{"compound": "Al4P2AsSb", "space_group": "Amm2", "method": "GGA-PBEsol", "m_h* (harmonic average over directions) [mₑ]": 0.259, "G_VRH [GPa]": 38.57, "Young's modulus E in the Hill approximation [GPa]": 98.26, "Hill-averaged Poisson ratio": 0.274, "empirical-model Hv [GPa]": 5.824}
{"compound": "Pd3 Pt1 W2", "space_group": "Pmm2", "system": "cell parameters taken from Nb2PtPd3", "method": "optB88-vdW", "electronic density of states near the Fermi level (within about 0.2 eV) [states/eV per atom]": 0.615}
{"compound": "ordered Zr2In0.5Ga0.5", "space_group": "C2/m", "method": "AM05", "calculated band gap [eV]": 0.00}
{"compound": "S4 Te3 Y4", "space_group": "C2/m", "method": "GGA-PBEsol", "atomic volume [Å3/atom]": 26.7}
{"compound": "Au2 Sb1 Sn1", "space_group": "R-3m", "method": "GGA-PBEsol", "formation energy [eV/atom]": -0.10}
{"compound": "Al1 Ni1 Sc2", "space_group": "P4/mmm", "method": "PET-OMat-S (machine-learned potential)", "elastic stiffness coefficient c44 [GPa]": 61.16, "Hill-averaged Poisson ratio": 0.286, "speed of sound (longitudinal, polycrystalline) [km/s]": 5.955, "polycrystalline shear wave velocity [km/s]": 3.260, "Debye temperature derived from elastic moduli [K]": 415.2}
{"compound": "ordered EuRh2As0.5P1.5", "space_group": "Amm2", "method": "HSEsol", "total magnetic moment per atom [μ_B/atom]": 1.47}
{"compound": "Sb4 V1", "space_group": "C2/c", "method": "GGA-PBEsol", "cell length a [Å]": 6.328, "lattice parameter b [Å]": 12.82, "c-axis length [Å]": 6.738, "mass density [g/cm^3]": 6.939, "average nearest-neighbour interatomic distance [Å]": 2.630, "lattice angle β of the conventional cell [°]": 109.6}
{"compound": "ordered CsLaS0.5Se1.5", "space_group": "P3m1", "system": "(0001) biaxial strain, ε = -0.75%", "method": "r²SCAN", "minimum optical phonon frequency ω_min at the Γ point (imaginary modes negative) [cm-1]": 31.75, "mean high-frequency relative permittivity": 4.730, "direction-averaged n(0)": 2.175, "optical birefringence (extraordinary minus ordinary)": -0.175}
{"compound": "Ca4 Ir1 La4 Ru1", "space_group": "I4/mmm", "method": "PET-OMAD-S (machine-learned potential)", "remark": "doubtful: the cell and its end members may not have kept one structure", "Ca2La2Ru–Ca2La2Ir mixing energy (P4/mmm endmembers as reference) [meV per atom]": -0.749}
{"compound": "Au5 Mn1", "space_group": "Cmmm", "system": "cell parameters taken from MnPd5", "method": "GGA-PBEsol", "total magnetic moment per atom [μ_B/atom]": 0.69}
{"compound": "Cu2 Ni3 W1", "space_group": "P4/mmm", "system": "cell parameters taken from WNi3Zn2", "method": "GGA-PBEsol", "bulk resistivity × MFP, c direction [10⁻¹⁶ Ω m²]": 9.852}
{"compound": "InAlP2", "space_group": "I-42d", "method": "BLYP", "static dielectric constant ε_0": 12.8}
{"compound": "platinum (Pt)", "space_group": "Fm-3m", "system": "+1% uniaxial strain parallel to [001]", "method": "HSE", "electronic density of states near the Fermi level (within about 0.2 eV) [states/eV per atom]": 1.420, "average v_F [10⁵ m/s]": 5.005, "energy relative to the unstrained structure [meV per atom]": 0.178, "uniaxial tensile stress (negative in compression) [GPa]": 0.657}
{"compound": "Tl2GeCl5Br", "space_group": "I4mm", "method": "PET-OMAD-S (machine-learned potential)", "atomic volume [Å3/atom]": 26.0}
{"compound": "O2 Pr1 Y1", "space_group": "R-3m", "method": "HISS", "total magnetic moment per atom [μ_B/atom]": 0.50}
{"compound": "ordered NaMg0.5Cd0.5As", "space_group": "P-4m2", "method": "mBJ", "electron band mass [mₑ]": 0.15}
{"compound": "Ti2Co3Al", "space_group": "R-3m", "system": "on the lattice of Sc2Co3Al", "method": "r²SCAN", "remark": "without LO-TO splitting", "ω_max(Γ) [cm-1]": 448}
{"compound": "Ti3 V1 W2", "space_group": "P4/mmm", "method": "HSE", "remark": "not the ground state; doubtful: it relaxed to a cell whose proportions differ from the given one's by over 8%", "minimum optical phonon frequency ω_min at the Γ point (imaginary modes negative) [cm-1]": 65.72}
{"compound": "Cd2 Hg1 Te3", "space_group": "P-4m2", "method": "PET-OMat-S (machine-learned potential)", "atomic volume [Å3/atom]": 36.6}
{"compound": "Cd1 In2 La1 Zn1", "space_group": "I4mm", "method": "HSE", "remark": "without LO-TO splitting", "ω_max(Γ) [cm-1]": 212}
{"compound": "Cu2 Hf1 Zn1", "space_group": "P4/mmm", "system": "cell parameters taken from HfIr2Zn", "method": "r²SCAN", "average nearest-neighbour interatomic distance [Å]": 2.727, "average Cu-site bond length (12 nearest neighbors) [Å]": 2.804}
{"compound": "2H-tungsten(IV) sulfide", "system": "(0001) biaxial strain, ε = +1.5%", "method": "MACE-MPA-0+D3(BJ) (machine-learned potential)", "atomic volume [Å3/atom]": 18.3, "measured": "unstrained WS2 (P63/mmc): volume 17.68 Å³/atom (diffraction)"}
{"compound": "AgGaTe2", "space_group": "I-42d", "method": "r²SCAN", "minimum optical phonon frequency ω_min at the Γ point (imaginary modes negative) [cm-1]": 30.31}
{"compound": "N1 Nb1 O2 Sr1", "space_group": "P4mm", "system": "strained +3% in shear between [100] and [001]", "method": "r²SCAN", "energy relative to the unstrained structure [meV per atom]": 2.756, "shear component of the stress tensor [GPa]": 2.095}
{"compound": "Ir1 Mn1 O3", "space_group": "R-3", "method": "GGA-PBEsol", "remark": "not the ground state", "atomic volume [Å3/atom]": 10.5}
{"compound": "Cu2 Ir2 Pd1", "space_group": "R-3m", "method": "GGA-PBEsol", "electronic density of states near the Fermi level (within about 0.2 eV) [states/eV per atom]": 0.751, "G_VRH [GPa]": 109.4, "Young's modulus E in the Hill approximation [GPa]": 286.2, "elastic stiffness coefficient c11 [GPa]": 458.5, "elastic stiffness coefficient c12 [GPa]": 169.5, "elastic stiffness coefficient c13 [GPa]": 149.5}
{"compound": "Cd3Hg3Se2TeS3", "space_group": "Cm", "method": "DFT-LDA", "calculated band gap [eV]": 0.00}
{"compound": "Al2 Cu1 Ir1", "space_group": "P-6m2", "method": "GGA-PBEsol", "formation energy [eV/atom]": -0.36}
{"compound": "Ag1 Ga1 Se4 Zn2", "space_group": "I-42m", "system": "-2.4% uniaxial strain parallel to [110]", "method": "Hartree-Fock", "calculated band gap [eV]": 7.92}
{"compound": "ordered Y2Mg0.5Zn0.5", "space_group": "P4/mmm", "method": "SevenNet-0 (machine-learned potential)", "formation energy [eV/atom]": -0.15}
{"compound": "diarsenic triselenide (As2Se3)", "space_group": "C2/m", "system": "-1.5% [010] uniaxial strain, lateral dimensions fixed", "method": "r²SCAN+D3(BJ)", "average nearest-neighbour interatomic distance [Å]": 2.478, "minimum distance from As to its nearest neighbors [Å]": 2.419, "longest center-to-vertex distance in the As coordination polyhedron [Å]": 2.840}